DFT results

| formula | symmetry | case | functional | remark | result | experiment |
|---|---|---|---|---|---|---|
| monoclinic BiAlO₃ | Cm, #8 | - | HSE06 | - | Al-site bond length averaged over the 5 nearest neighbours 1.866 Å | - |
| monoclinic CdHg₂ZnS₄ | Cm, #8 | uniaxial strain ε = -1% along [100] | Stillinger-Weber (force field) | - | strain energy Es 0.580 meV atom⁻¹; σ (uniaxial, tension positive) -0.795 GPa | - |
| monoclinic NaSr₂AcTe₂Se₂ | P2/m, #10 | uniaxial strain ε = +2% along [010] | r2SCAN | - | theoretical energy gap 1.72 eV | - |
| rhombohedral WNi₄ | R-3m, #166 | - | AM05 | - | atomic volume 11.7 Å3/atom | WNi4 (I4/m): volume = 11.67 Å³/atom (diffraction) |
| trigonal Al₃PAs₂ | P3m1, #156 | - | PBEsol | - | bulk modulus 77 GPa | - |
| SrZnPdGe2 | I-4m2 | - | WC | - | density of states N(E) averaged over approximately EF ± 0.2 eV 0.328 states/eV per atom | - |
| trigonal Cs₆OTeS | P3m1, #156 | - | MACE-MPA-0 (machine-learned potential) | doubtful: the cell and its end members may not have kept one structure | ΔH_mix relative to Cs₆OTe₂ (P-3m1) and Cs₆OS₂ (P-3m1) 16.41 meV atom⁻¹ | - |
| tetragonal HfTe | I4₁md, #109 | - | r²SCAN+SOC | - | atomic volume 23.5 Å3/atom | - |
| tetragonal Ag₂Au | I4/mmm, #139 | +3% biaxial strain parallel to (001), zero out-of-plane strain | SCAN | - | density of states N(E) averaged over approximately EF ± 0.2 eV 0.272 states/eV per atom; average Fermi velocity 11.94 10⁵ m/s; strain energy Es 21.64 meV atom⁻¹; average in-plane stress (tensile positive) 6.387 GPa | - |
| rhombohedral ZnAl₄P₄S | R3m, #160 | - | MACE-MPA-0 (machine-learned potential) | - | lowest optical phonon frequency at Γ (imaginary shown as negative) 58.59 cm⁻¹ | - |
| trigonal Ir₂In₃ | P-3m1, #164 | - | MS-PBEl | - | atomic volume 19.3 Å3/atom | - |
| rhombohedral Ti₂AlN | R3m, #160 | - | r2SCAN | - | ρ_calc 4.341 g/cm3; mean nearest-neighbor separation 2.260 Å; a-axis length 2.968 Å; unit cell dimension c 20.57 Å; d_min(Al–any atom) 2.824 Å | Ti2AlN (P63/mmc): density = 4.31 g/cm³ (ceramic) |